{"formula": "RhBi₃", "sg": "Pnma", "xc": "r2SCAN+rVV10", "ΔE_f [eV atom⁻¹]": -0.13}
{"formula": "lithium metavanadate", "sg": "P2₁/c", "xc": "r2SCAN meta-GGA", "volume per atom [Å3/atom]": 11.8}
{"formula": "Bi₂OSe₂", "sg": "P4/nmm", "xc": "r2SCAN meta-GGA", "volume per atom [Å3/atom]": 24.3}
{"formula": "SiCH₃", "sg": "P3̄", "xc": "QSGW with the vertex", "bandgap E_g (QSGW + vertex) [eV]": 2.92, "minimum direct band gap from QSGW with vertex corrections [eV]": 2.92}
{"formula": "Cu₃GeTa₃O₁₁", "sg": "R3̄c", "case": "temperature: 300", "xc": "Boltzmann equation in the hybrid HSE06", "orientationally averaged κ_ph at room temperature from the BTE with HSE06 force constants [W/mK]": 2.47, "lattice thermal conductivity along the least conductive direction at room temperature (BTE, HSE06) [W/mK]": 2.28, "κ_L,max/κ_L,min at room temperature (HSE06, BTE)": 1.25, "mean relative phonon linewidth at room temperature (HSE06) [%]": 3.4, "relative coherence contribution to the lattice thermal conductivity at room temperature (HSE06) [%]": 25}
{"formula": "AuSn₂", "sg": "P3̄m1", "xc": "r2SCAN+rVV10", "a-axis plasma frequency [eV]": 9.40, "plasma frequency along the b axis [eV]": 9.40, "ω_p,c [eV]": 7.53, "maximum directional plasma frequency ω_p,max [eV]": 9.40}
{"formula": "NaCu₃TiSe₄", "sg": "P4̄3m", "case": "temperature: 300", "xc": "r2SCAN meta-GGA", "lattice contribution to the c-axis thermal conductivity at room temperature from Boltzmann transport theory at the r2SCAN level [W/mK]": 1.60}
{"formula": "dithallium pentasulfide", "sg": "P2₁2₁2₁", "xc": "r2SCAN+rVV10", "calculated Kane energy at the minimum direct band gap [eV]": 0.03, "calculated absorption onset relative to the band gap [eV]": 0.15}
{"formula": "rock-salt barium monoselenide", "sg": "Fm3̄m", "case": "temperature: 300, bands: hse06, carriers: holes, doping: 19", "xc": "r2SCAN's bands fitted to HSE06's (with spin-orbit coupling)", "band gap used in the calculation (HSE06 with spin-orbit coupling) [eV]": 2.66}
{"formula": "Pd2Zn", "sg": "I4/mmm", "case": "(001) surface", "xc": "DFT-LDA", "γ_surf [J/m²]": 2.03}
{"formula": "RbKTiMoN₄(100) slab", "sg": "Pca2₁", "xc": "r2SCAN meta-GGA", "γ_surf [J/m²]": 1.48}
{"formula": "Ac₂AsI₂", "sg": "R3̄m", "case": "gap: HSE06, wavelength: 193, period: 100, width: 30, height: 150", "xc": "Meep, on r2SCAN", "extinction ratio of the wire-grid polariser at a wavelength of 193 nm [dB]": 25.8, "wire-grid transmission for the passed polarisation at 193 nm [%]": 28}
{"formula": "Y₅Ge₂O₁₂", "sg": "C2/m", "xc": "r2SCAN meta-GGA", "volume per atom [Å3/atom]": 12.7}
{"formula": "InSbSe3", "sg": "Pnma", "xc": "HSE06 hybrid DFT", "calculated bandgap energy [eV]": 1.63, "observed": "band gap 0.92 eV (optical measurement)"}
{"formula": "Lu3B3N", "sg": "P-3m1", "xc": "r2SCAN meta-GGA", "ΔE_f [eV atom⁻¹]": -1.05}
{"formula": "Ba₂SrIr₂O₉(001) slab", "sg": "Cm", "xc": "r2SCAN meta-GGA", "remark": "may be polar", "γ_surf [J/m²]": 0.42}
{"formula": "TlPb₃Cu₂GaSiO₈", "sg": "P1̄", "xc": "r2SCAN+U", "ΔE_f [eV atom⁻¹]": -1.57}
{"formula": "InSi2P", "sg": "P21/m", "case": "(101) surface", "xc": "r2SCAN+rVV10", "remark": "may be polar", "γ_surf [J/m²]": 1.26}
{"formula": "Ca₂Ti₃O₈", "sg": "Cmmm", "xc": "r2SCAN+rVV10", "ΔE_f [eV atom⁻¹]": -3.40}
{"formula": "NiRh₃Be₁₆Al₄", "sg": "P4̄3m", "xc": "r2SCAN meta-GGA", "volume per atom [Å3/atom]": 9.3}
{"formula": "Cs2SiTe3", "sg": "C2/m", "case": "(001) surface", "xc": "r2SCAN+rVV10", "γ_surf [J/m²]": 0.22}
{"formula": "PtAu₄(011̄5) slab", "sg": "R3̄m", "xc": "r2SCAN meta-GGA", "γ_surf [J/m²]": 1.00}
{"formula": "arsenic(III) telluride", "sg": "P3̄m1", "xc": "r2SCAN+rVV10", "volume per atom [Å3/atom]": 28.6, "observed": "As2Te3 (C2/m): volume 28.47 Å³/atom (diffraction)"}
{"formula": "MgAl2Te4", "sg": "I-42m", "xc": "Boltzmann equation in r2SCAN+rVV10", "Wigner coherence term as a fraction of the total lattice thermal conductivity at room temperature (r2SCAN, Boltzmann transport) [%]": 1.00, "lattice thermal conductivity anisotropy κ_max/κ_min at room temperature (dispersion-corrected r2SCAN)": 2.4, "smallest principal value of the lattice thermal conductivity tensor at room temperature from r²SCAN with van der Waals interactions [W/mK]": 4.03, "mean phonon Γ/ω (r2SCAN+vdW, 300 K) [%]": 0.6, "isotropic average of the lattice thermal conductivity tensor at room temperature (Boltzmann transport, r2SCAN meta-GGA) [W/mK]": 7.66}
{"formula": "V2W2O11", "sg": "P-1", "xc": "r2SCAN+U", "calculated smallest direct gap [eV]": 1.66}
{"formula": "Ta7Ru5", "sg": "P-3m1", "xc": "r2SCAN meta-GGA", "volume per atom [Å3/atom]": 16.0}
{"formula": "Li₂BaCd₄", "sg": "I4/mmm", "xc": "r2SCAN meta-GGA", "magnetic moment [μ_B/atom]": 0.00}
{"formula": "Ti₃S₄", "sg": "P6₃/m", "xc": "r2SCAN meta-GGA", "shear modulus μ [GPa]": 55, "modulus of elasticity in tension [GPa]": 134}
{"formula": "PbHfGe2Te6", "sg": "R3", "case": "temperature: 300", "xc": "Boltzmann equation in PET-MAD, on a structure that the potential relaxed and DFT didn't", "Tr(κ_L)/3 at room temperature (BTE, ML interatomic potential) [W/mK]": 2.20, "lattice thermal conductivity (LTC) along the highest-LTC direction, MLFF-based BTE, 300 K [W/mK]": 3.00, "phonon thermal conductivity κ_ph in the direction where it is lowest, from the Boltzmann equation with an ML potential at room temperature [W/mK]": 0.61, "lattice thermal conductivity anisotropy ratio κ_max/κ_min at room temperature (BTE, machine-learned potential)": 4.95, "κ_L,avg (300 K, isotopically pure, BTE, MLIP) [W/mK]": 2.21, "MLIP-predicted mean relative line width of the phonon modes at room temperature from the Peierls-Boltzmann equation [%]": 1.40}
{"formula": "CsPb₂I₅", "sg": "Cmmm", "xc": "r2SCAN meta-GGA", "high-frequency dielectric constant ε_∞": 5.82}
{"formula": "TlLaO3", "sg": "P63cm", "xc": "r2SCAN meta-GGA", "high-frequency dielectric constant ε_∞": 4.90, "frequency of the lowest-lying optic mode at the zone centre [cm^-1]": 52, "top of the phonon spectrum at Γ with the LO–TO correction applied [cm^-1]": 581}
{"formula": "α-quartz germanium oxide", "sg": "P3₁21", "xc": "B3LYP", "remark": "without LO-TO splitting", "highest-frequency Γ mode without LO–TO splitting [cm^-1]": 952, "observed": "highest zone-centre phonon 960 cm⁻¹ (Raman)"}